Calculated properties

Crystal  Space group  Case  Method  Remark  Result  lab value
Zr₂PdAl₃  R3̄m  +3% uniaxial strain along [1-100]  r2SCAN-L  -  electronic DOS in a window of about ±0.2 eV centered on the Fermi energy 0.963 states/eV per atom; strain energy 9.222 meV per atom; applied uniaxial stress (σ > 0 for tension) 5.767 GPa  -
Mo3Co3Al2  R32  -  HSE06  -  electronic DOS in a window of about ±0.2 eV centered on the Fermi energy 0.623 states/eV per atom; Voigt–Reuss–Hill shear modulus 52.58 GPa; Young's modulus E in the Hill approximation 146.2 GPa; stiffness matrix element C11 297.7 GPa; stiffness matrix element C12 222.0 GPa; stiffness matrix element C13 156.9 GPa  -
YB  Cmcm  -  HSE03  -  electronic DOS in a window of about ±0.2 eV centered on the Fermi energy 0.536 states/eV per atom; avg. Fermi velocity v_F 4.744 10⁵ m/s  -
PtPd₃  R3̄m  -  HSE06  -  electronic DOS in a window of about ±0.2 eV centered on the Fermi energy 1.337 states/eV per atom; avg. Fermi velocity v_F 3.858 10⁵ m/s  -
dicalcium cuprate  Immm  -3% uniaxial strain along [100], other dimensions held  MS2  -  electronic DOS in a window of about ±0.2 eV centered on the Fermi energy 0.115 states/eV per atom  -
TiNb₂MoN₄  Pmm2  -  rVV10  -  electronic DOS in a window of about ±0.2 eV centered on the Fermi energy 0.221 states/eV per atom  -
ordered TiCuIn₀.₅Ga₀.₅  P6̄m2  on the lattice of Ti2Pd2InGa  SCAN  -  electronic DOS in a window of about ±0.2 eV centered on the Fermi energy 0.786 states/eV per atom  -
Al₂B₃As₃Sb₂  Imm2  at 8 GPa  MS1  doubtful: the result may owe much to the strain of another method's geometry  electronic DOS in a window of about ±0.2 eV centered on the Fermi energy 0.163 states/eV per atom  -
MgYPt₄  F4̄3m  -  HSEsol  -  electronic DOS in a window of about ±0.2 eV centered on the Fermi energy 0.344 states/eV per atom; Voigt–Reuss–Hill shear modulus 68.22 GPa; Young's modulus E in the Hill approximation 182.7 GPa; stiffness matrix element C11 257.1 GPa; stiffness matrix element C12 155.0 GPa; stiffness matrix element C44 82.84 GPa  -
Sc₂ZrRu₃Si₃  Amm2  -  PBEsol  -  electronic DOS in a window of about ±0.2 eV centered on the Fermi energy 0.362 states/eV per atom; Voigt–Reuss–Hill shear modulus 100.8 GPa; Young's modulus E in the Hill approximation 255.2 GPa; polycrystalline Poisson's ratio ν (Hill average) 0.266; polycrystalline longitudinal elastic wave velocity v_l 6.781 km/s; polycrystalline transverse sound velocity 3.827 km/s  -
MoPtNi2  I4/mmm  -  HSE06  -  electronic DOS in a window of about ±0.2 eV centered on the Fermi energy 0.540 states/eV per atom; avg. Fermi velocity v_F 5.024 10⁵ m/s  -
VMnCd  I4mm  -  HSE06  -  electronic DOS in a window of about ±0.2 eV centered on the Fermi energy 0.320 states/eV per atom; avg. Fermi velocity v_F 2.721 10⁵ m/s; Voigt–Reuss–Hill shear modulus 90.64 GPa; Young's modulus E in the Hill approximation 227.0 GPa; stiffness matrix element C11 311.6 GPa; stiffness matrix element C12 101.0 GPa  -
MnAu₂  Immm  -  OFR2  -  electronic DOS in a window of about ±0.2 eV centered on the Fermi energy 0.300 states/eV per atom; avg. Fermi velocity v_F 8.569 10⁵ m/s; spin polarization near E_F -0.99 %; largest single-site spin moment (m_max) 3.926 μ_B  MnAu2 (CaC2 type, I4/mmm): ordered moment 3 μB (for Mn)
SrAu2  Fd-3m  on the lattice of SrPd2  HSE06  -  electronic DOS in a window of about ±0.2 eV centered on the Fermi energy 0.538 states/eV per atom  -
LaNiAl₃  I4mm  -  SOGGA  -  electronic DOS in a window of about ±0.2 eV centered on the Fermi energy 0.581 states/eV per atom; Voigt–Reuss–Hill shear modulus 51.38 GPa; Young's modulus E in the Hill approximation 130.3 GPa; stiffness matrix element C11 166.2 GPa; stiffness matrix element C12 39.52 GPa; stiffness matrix element C13 72.26 GPa  -
Pd₂Al  Cmc2₁  -  r2SCAN-L  -  electronic DOS in a window of about ±0.2 eV centered on the Fermi energy 0.312 states/eV per atom  -
HfTiGe4  Amm2  +2.4% biaxial strain in the (001) plane, other dimensions held  HISS+SOC  -  electronic DOS in a window of about ±0.2 eV centered on the Fermi energy 0.221 states/eV per atom; strain energy 18.92 meV per atom; average in-plane stress (tensile positive) 7.113 GPa  -
TaMo₂  P4/nmm  -  LAK  -  electronic DOS in a window of about ±0.2 eV centered on the Fermi energy 0.389 states/eV per atom  -
Au3SnBi2  I4/mmm  -  HSE06  -  electronic DOS in a window of about ±0.2 eV centered on the Fermi energy 0.413 states/eV per atom  -
Ru₃Al₂Si  Cmmm  -  HSE06  -  electronic DOS in a window of about ±0.2 eV centered on the Fermi energy 0.372 states/eV per atom; Voigt–Reuss–Hill shear modulus 140.2 GPa; Young's modulus E in the Hill approximation 354.3 GPa; polycrystalline Poisson's ratio ν (Hill average) 0.263; polycrystalline longitudinal elastic wave velocity v_l 7.218 km/s; polycrystalline transverse sound velocity 4.092 km/s  -
Ag₅Al  P4/mmm  at 6 GPa  PBEsol  -  electronic DOS in a window of about ±0.2 eV centered on the Fermi energy 0.278 states/eV per atom  -
Mg₂Cu₃S₄Te  R3m  -3% uniaxial strain along [0001]  PBEsol  -  electronic DOS in a window of about ±0.2 eV centered on the Fermi energy 0.670 states/eV per atom; strain energy 5.131 meV per atom; applied uniaxial stress (σ > 0 for tension) -2.541 GPa  -
CrCoGe  P6₃/mmc  -  r2SCAN+SOC  -  electronic DOS in a window of about ±0.2 eV centered on the Fermi energy 0.549 states/eV per atom; largest single-site spin moment (m_max) 2.940 μ_B; maximum absolute local orbital moment 0.017 μ_B  -
ordered CdS₀.₂₅Te₀.₇₅  C2/m  -  r2SCAN  -  electronic DOS in a window of about ±0.2 eV centered on the Fermi energy 0.241 states/eV per atom  -
CoPtAl₅  Cm  -  SCAN  -  electronic DOS in a window of about ±0.2 eV centered on the Fermi energy 0.343 states/eV per atom  -
LaY₂NC₂  P3̄m1  +1% biaxial strain in the (0001) plane  r2SCAN-L  -  electronic DOS in a window of about ±0.2 eV centered on the Fermi energy 1.074 states/eV per atom; strain energy 2.616 meV per atom; average in-plane stress (tensile positive) 2.281 GPa  -
iron monoaluminide  Pm3̄m  -  HSEsol  -  electronic DOS in a window of about ±0.2 eV centered on the Fermi energy 0.755 states/eV per atom; spin polarization near E_F -84.43 %; largest single-site spin moment (m_max) 1.020 μ_B  ordered moment 0 μB (for Fe)
ScCdGaAl  Pmmm  on the lattice of ScZnGaAl  r2SCAN  -  electronic DOS in a window of about ±0.2 eV centered on the Fermi energy 0.279 states/eV per atom; avg. Fermi velocity v_F 8.128 10⁵ m/s  -
AgAl₇  Pmmm  -  HSE06  -  electronic DOS in a window of about ±0.2 eV centered on the Fermi energy 0.336 states/eV per atom  -
Nb₃Mo₃AgAl  Pmm2  -  TM  -  electronic DOS in a window of about ±0.2 eV centered on the Fermi energy 1.127 states/eV per atom  -
WTa₃  Cmmm  -  r2SCAN  -  electronic DOS in a window of about ±0.2 eV centered on the Fermi energy 1.003 states/eV per atom; avg. Fermi velocity v_F 5.175 10⁵ m/s; Drude ħω_p (rms average over x, y and z) 7.440 eV; direction-averaged ρλ 5.963 10⁻¹⁶ Ω m²  -
Au₄Al₃  I4/mmm  +3.6% shear strain between [110] and [001]  vdW-DF-cx  -  electronic DOS in a window of about ±0.2 eV centered on the Fermi energy 0.167 states/eV per atom  -